First-principles data

PdIrAl4 in P4/mmm | DFT (LDA) | electronic density of states near the Fermi level (within about 0.2 eV): 0.435 states/eV per atom
TaNbO5 in Cmcm | SevenNet-0 (machine-learned potential) | cell volume per atom: 19 Å³ per atom
Sn₂Si₃CGe₄ in R3m, no. 160 | DFT (r2SCAN) (remark: doubtful) | electronic density of states near the Fermi level (within about 0.2 eV): 0.098 states/eV per atom
MoNb₂CN₂ in P6̄m2, no. 187 | DFT-PBE (remark: doubtful: it includes the strain energy of another functional's geometry) | formation energy: -0.6 eV per atom
Ga₂PN in P4̄m2, no. 115 | DFT-PBE | wavenumber of the lowest-lying optical phonon at the Brillouin zone centre (negative if imaginary): 126.7 1/cm
SiO₂ in I4₁/amd, no. 141 | non-SCC DFTB (tight binding) | relative energy vs. the Cm polymorph: 312.1 meV atom⁻¹
Rb₂SrPbBr₆ in P2₁/c, no. 14, -3.6% [100] uniaxial strain, lateral dimensions fixed | PBE0@PBE | computed minimum direct band gap: 3.987 eV
CaCu5-type LaCo5 in P6/mmm | DFT-PBEsol | electronic density of states near the Fermi level (within about 0.2 eV): 1.588 states/eV per atom | spin polarization near EF: -79.89 % | largest local spin magnetic moment μ_spin: 1.449 μ_B; vs lab value: ordered moment = 1.76 μB (for Co, 293 K, time-of-flight neutron powder diffraction)
RbCuAlN₂ in P4̄m2, no. 115, +0.5% (001) biaxial strain | DFT-PBE (remark: doubtful) | lattice strain Δd/d0 of the (001) planes: -0.297 %
CuInO2 in P4mm | hybrid DFT (HSE06) | computed bandgap energy: 0.0 eV
Sr2SiMnO6 in P-3m1 | DFT-PBEsol (remark: not the ground state) | single-crystal elastic constant C11: 185.1 GPa | single-crystal elastic constant C12: 60.18 GPa | single-crystal elastic constant C13: 17.16 GPa | single-crystal elastic constant C33: 332.5 GPa | single-crystal elastic constant C44: -18.59 GPa | largest local spin magnetic moment μ_spin: 2.355 μ_B
CdZnSeTe in Pmm2, no. 25 | DFT (LDA) | first-shell Se bond distance (max.): 2.605 Å
GaAl in Cm, no. 8 | AM05 | electronic density of states near the Fermi level (within about 0.2 eV): 0.383 states/eV per atom
monoclinic InGaO3 in C2/m, -0.8% biaxial strain in the (001) plane | DFT-PBEsol | E(ε) − E(0): 1.548 meV atom⁻¹ | average in-plane stress (tensile positive): -2.214 GPa
tetragonal BaTiO₃ in P4mm, no. 99 | rSCAN | cell volume per atom: 13 Å³ per atom; vs lab value: volume = 12.81 Å³/atom (298 K, diffraction)
BiTeCl in P6₃mc, no. 186 | GW (G0W0@PBEsol) | computed bandgap energy: 1.7 eV; vs lab value: band gap = 0.7 eV (polar hexagonal layered, optical spectroscopy)
In4AlPSb4 in P4mm, at 2 GPa | RPBE | computed bandgap energy: 0.0 eV
V3Se4 in C2/m | PW91 | electronic density of states near the Fermi level (within about 0.2 eV): 0.485 states/eV per atom | spin polarization near EF: 14.17 % | largest local spin magnetic moment μ_spin: 1.601 μ_B
VPtNi in Imm2, no. 44, uniaxial strain ∥ [100]: +2% | DFT-PBEsol | first-shell V bond distance (max.): 2.731 Å | strain averaged over the two transverse directions: -0.636 %
AgCuIn in P3m1 | MACE-MPA-0 (machine-learned potential) | VRH shear modulus G: 12.79 GPa | polycrystalline Young's modulus (Hill): 36.17 GPa | single-crystal elastic constant C11: 78.14 GPa | single-crystal elastic constant C12: 65.73 GPa | single-crystal elastic constant C13: 56.73 GPa | single-crystal elastic constant C33: 126.0 GPa
Co3PtPd8Ni4 in R3m, at 8 GPa | DFT-PBEsol | electronic density of states near the Fermi level (within about 0.4 eV): 1.297 states/eV per atom | spin polarization near EF: -52.50 % | largest local spin magnetic moment μ_spin: 1.968 μ_B
Ca₂ZrHfO₆ in I4/m, no. 87 | PBEsol0 | computed bandgap energy: 6.2 eV
NiCuAl in Cm, +2.4% uniaxial strain along [001] | DFT-PBE | computed bandgap energy: 0.0 eV
Cs2Cd2Cl3Br3 in P-6m2, +2% biaxial strain in the (10-10) plane | DFT-PBE | cell length c: 6.897 Å | density: 3.853 g cm⁻³ | mean nearest-neighbour (NN) spacing: 2.951 Å | minimum first-shell coordination distance d_min of Cl: 2.672 Å | first-shell Cl bond distance (max.): 2.683 Å | lattice strain Δd/d0 of the (101̄0) planes: -1.190 %